VN (No. 225), keeping the NbN lattice
functional: DFT-PBEsol
density of states within about 0.2 eV of the Fermi energy: 1.157 states/eV per atom
maximum atom-resolved spin moment: 0.346 μ_B

TiScAl2O6 (No. 146)
functional: HSEsol
calculated energy gap: 0.0 eV

β-GeTe
functional: DFT-PBEsol
average volume per atom: 26 Å3/atom
measured: volume 26.81 Å³/atom (diffraction)

zircon-type ScPO4 (No. 141), +0.5% isotropic strain within the (001) plane
functional: PET-OMat-S (machine-learned potential)
strain energy: 0.372 meV atom⁻¹
⟨σ∥⟩ (tension positive): 1.091 GPa